Computed values

When rhombohedral Rb3NaEr2IO3F9 (R3m, #160) (gap: G0W0) is calculated with the Bethe-Salpeter equation (on r²SCAN's bands), the Eb^BSE (lowest singlet exciton) is 2.643 eV, the splitting between the lowest singlet and the lowest bright exciton is 235 meV, the energy of the first non-dark singlet exciton relative to the lowest singlet is 0.000 meV, the first bright exciton's total oscillator strength is 0.77 per nm³, the oscillator strength of the first bright exciton along its strongest polarization direction is 1.1 per nm³ and the exciton singlet–triplet splitting is 906.4 meV.
When La2InO2 (I4/mmm) is calculated with DFT (r2SCAN), the density is 5.93 g/cm3, the energy relative to the most stable decomposition products is 20 meV atom⁻¹ and the crystal binding energy relative to isolated atoms is 5.85 eV/atom.
We ran DFT (r2SCAN) on hexagonal AlRa3N3 (P6_3/m, #176) (temperature: 300) and found that its fractional four-phonon contribution to the inverse lifetime of heat-carrying phonons at 300 K from Boltzmann transport theory at the r2SCAN level is 7.2 % and its phonon mean-free-path at a normalised accumulated thermal conductivity of 0.5 at 300 K (Peierls–Boltzmann equation, r²SCAN) is 28.3 nm.
We ran optB86b-vdW on triclinic SnC2NH8I2Br (P1, #1) and found that its net spin moment is 0.00 Bohr magnetons per atom.
We ran DFT (r2SCAN) on tetragonal Be2ZnTe3 (I-4m2, #119) and found that its G-modulus is 35 GPa and its E-modulus is 87 GPa.
When orthorhombic MgGeN2 (Pmc2_1, #26) is calculated with DFT (r2SCAN), the net spin moment is 0.00 Bohr magnetons per atom.
When monoclinic MoTlF4 (P2_1/c, #14) is calculated with hybrid DFT (HSE06), the computed direct gap Eg^dir is 3.70 eV.
We ran DFT (r2SCAN) on trigonal Sn2Cu2YCa (P3m1, #156) and found that its B0 is 59 GPa.
When Ga2Se5 (P21212) is calculated with r²SCANh, the computed direct gap Eg^dir is 1.87 eV, the computed band gap including spin-orbit coupling is 1.84 eV, the density is 4.80 g/cm3 and the energy relative to the most stable decomposition products is 22 meV atom⁻¹.
When monoclinic CoNiAgO4 (P2/c, #13) is calculated with Boltzmann equation in the hybrid HSE06, the coherence fraction κC/κL at 300 K (HSE06, BTE) is 1.00 %, the lattice thermal conductivity anisotropy κ_max/κ_min at 300 K (HSE06) is 3.5, the phonon thermal conductivity κph at 300 K in the direction of poorest heat conduction, calculated with HSE06 is 18.3 W/(m K), the mean phonon Γ/ω (HSE06, 300 K) is 1.2 % and the orientationally averaged κph at T = 300 K from the BTE with HSE06 force constants is 45.74 W/(m K).
We ran r²SCAN+U on ZnCoAl4O8 (F-43m) (remark: without scattering by spins) and found that its r2SCAN+U phonon thermal conductivity in the a direction at 300 K from Boltzmann transport theory is 28.99 W/(m K), its lattice contribution to the thermal conductivity along b at 300 K (Peierls–Boltzmann equation, r2SCAN with a Hubbard U correction) is 28.99 W/(m K), its phonon thermal conductivity in the c direction at 300 K from the BTE with r2SCAN+U force constants is 28.99 W/(m K), its maximum directional κL at 300 K from the r2SCAN+U phonon Boltzmann transport equation is 28.99 W/(m K) and its κl,avg (300 K, isotopically pure, BTE, r²SCAN+U) is 29.65 W/(m K).
We ran DD-r²SCANH with spin-orbit coupling on tetragonal VBiO4 (I-42m, #121) and found that its computed bandgap is 3.66 eV.
In experiments on BiPd (P63/mmc), the volume is 22.04 Å³/atom (diffraction). We ran r²SCAN, at 300 K with vibrations on hexagonal BiPd (P6_3/mmc, #194) and found that its r2SCAN volume at 300 K including vibrational effects is 22.91 Å3/atom.
When the (0 0 1) facet of α-AgMgSb is calculated with DFT (r2SCAN), the IP is 4.42 eV.
When the (1 1 1) facet of orthorhombic BiRbF4 (Pnma, #62) is calculated with DFT (r2SCAN), the surface formation energy is 0.34 J/m2.
We ran r²SCAN+U on rhombohedral Ta6SnCu6SiO22 (R-3, #148) and found that its atomic volume is 11.3 Å3/atom.
When TiO2 (rutile, P42/mnm) is measured, the mean surface energy is 2.2 J/m² (anhydrous surface). We ran DFT (r2SCAN) on the (10-12) facet of trigonal TiO2 (P-31m, #162) (remark: may be polar) and found that its surface formation energy is 1.52 J/m2.
When the (102) surface of Hf3Au4Sn4 (I-42m) is calculated with DFT (r2SCAN), the surface formation energy is 1.38 J/m2.
When the (230) surface of Be3WN4 (Pmn21) is calculated with DFT (r2SCAN), the surface formation energy is 1.10 J/m2.
We ran DFT (r2SCAN) on orthorhombic Ga10MgLiO16 (C222_1, #20) and found that its resistivity–MFP product is 57.7 10⁻¹⁶ Ω m², its ρλ along the best axis is 54.3 10⁻¹⁶ Ω m², its (ρλ)_max (worst axis) is 59.9 10⁻¹⁶ Ω m² and its spin polarization P of the electric current (P < 0 for minority spin) is 0.00 %.
We ran DFT (r2SCAN) on rhombohedral RhScSr3O6 (R-3c, #167) and found that its E_form is -2.85 eV/atom.
When trigonal MnBi4S7 (P-3m1, #164) is calculated with r²SCAN+rVV10, the E_form is -0.52 eV/atom.
When tetragonal Y4AsSe3 (P4/mmm, #123) is calculated with DFT (r2SCAN), the G-modulus is 45 GPa and the E-modulus is 114 GPa.
We ran hybrid DFT (HSE06) on tetragonal Mg3Pb2Sr2Tl2Ge4Se16 (I-42d, #122) and found that its atomic volume is 28.2 Å3/atom.